{"compound": "C₂ClNO", "space_group": "P-1", "method": "MGGAC", "remark": "doubtful", "hole mass (harmonic mean over directions) [m_e]": 5.925}
{"compound": "Li5PO", "space_group": "P4/mmm", "method": "DFT-LDA", "hole mass (harmonic mean over directions) [m_e]": 0.365}
{"compound": "Cd₂Mn₂SSe₃", "space_group": "P1", "method": "TPSS", "hole mass (harmonic mean over directions) [m_e]": 0.672, "largest spin moment on one atom [μB]": 4.303}
{"compound": "Br₄Rb₂S", "space_group": "I4/mmm", "system": "shear strain of +4.5% between the [100] and [001] directions", "method": "rSCAN", "remark": "doubtful", "hole mass (harmonic mean over directions) [m_e]": 6.672}
{"compound": "GaInMgO₆Zn₂", "space_group": "Pm", "method": "DFT (PBEsol)", "hole mass (harmonic mean over directions) [m_e]": 0.857}
{"compound": "bismuth fluoride (BiF₄)", "space_group": "P1", "method": "vdW-DF-C09", "hole mass (harmonic mean over directions) [m_e]": 1.927}
{"compound": "BiTaO4", "space_group": "P-4m2", "method": "DFT (PBEsol)", "hole mass (harmonic mean over directions) [m_e]": 0.857}
{"compound": "CsRbCaFeH6", "space_group": "P3m1", "method": "rSCAN", "remark": "doubtful", "hole mass (harmonic mean over directions) [m_e]": 6.889}
{"compound": "thallium indium chloride (TlInCl₆)", "space_group": "C2", "system": "-1.2% (001) biaxial strain", "method": "r²SCAN+D3(BJ)", "remark": "doubtful", "hole mass (harmonic mean over directions) [m_e]": 2.430}
{"compound": "BrF₃PdTl₂", "space_group": "Amm2", "system": "shear strain of +2.25% between the [001] and [100] directions", "method": "DFT (r2SCAN)", "remark": "doubtful", "hole mass (harmonic mean over directions) [m_e]": 2.352}
{"compound": "Na2SiMoN4", "space_group": "I-4", "method": "hybrid DFT (HSE06)", "remark": "doubtful", "hole mass (harmonic mean over directions) [m_e]": 1.942}
{"compound": "Cl₂Sr₂Te", "space_group": "P-3m1", "method": "HLE16", "remark": "doubtful", "hole mass (harmonic mean over directions) [m_e]": 1.277}
{"compound": "B₃CsS₅", "space_group": "P1", "system": "-1.5% [100] uniaxial strain", "method": "optB88-vdW", "remark": "doubtful", "hole mass (harmonic mean over directions) [m_e]": 2.138}
{"compound": "mercury zinc sulfide (HgZn₃S₄)", "space_group": "P3m1", "system": "-1% (0001) biaxial strain", "method": "DFT (PBEsol)", "hole mass (harmonic mean over directions) [m_e]": 0.400, "energy relative to the unstrained cell [meV/atom]": 1.661, "mean in-plane stress, positive in tension [GPa]": -1.302}
{"compound": "C₁₀H₁₂As₂O₄", "space_group": "P-1", "method": "rVV10", "remark": "doubtful", "hole mass (harmonic mean over directions) [m_e]": 3.950}
{"compound": "NaSeO4", "space_group": "P-1", "method": "PBEsol+D3", "remark": "doubtful", "hole mass (harmonic mean over directions) [m_e]": 8.486}
{"compound": "Bi2O2Se", "space_group": "I4/mmm", "measured": "hole mass 2.41 m_e (single crystal, longitudinal, ARPES)", "method": "LDA (VWN)", "hole mass (harmonic mean over directions) [m_e]": 0.465}
{"compound": "indium hafnium zirconium fluoride (In₂HfZrF₁₀)", "space_group": "Cm", "method": "LMBJ", "remark": "doubtful", "hole mass (harmonic mean over directions) [m_e]": 1.742}
{"compound": "PbCdSe2", "space_group": "P3m1", "method": "DFT (PBEsol)", "hole mass (harmonic mean over directions) [m_e]": 0.899}
{"compound": "AgBi₂CuO₂Se₂", "space_group": "P-4m2", "method": "DFT (PBEsol)", "remark": "doubtful: the gap is so narrow that the bands may be inverted", "hole mass (harmonic mean over directions) [m_e]": 0.401}
{"compound": "Br₃I₃K₂S", "space_group": "Fmm2", "system": "+2.4% (001) biaxial strain", "method": "rMS-RPBEl", "remark": "doubtful", "hole mass (harmonic mean over directions) [m_e]": 0.914}
{"compound": "ZrNb3O6", "space_group": "R-3", "method": "EV93", "hole mass (harmonic mean over directions) [m_e]": 2.787}
{"compound": "C₂H₈ClNOGe", "space_group": "P-1", "system": "3 GPa", "method": "DFT-LDA", "hole mass (harmonic mean over directions) [m_e]": 2.245}
{"compound": "Hg2MgZn3S6", "space_group": "Pm", "method": "DFT (PBEsol)", "hole mass (harmonic mean over directions) [m_e]": 0.336}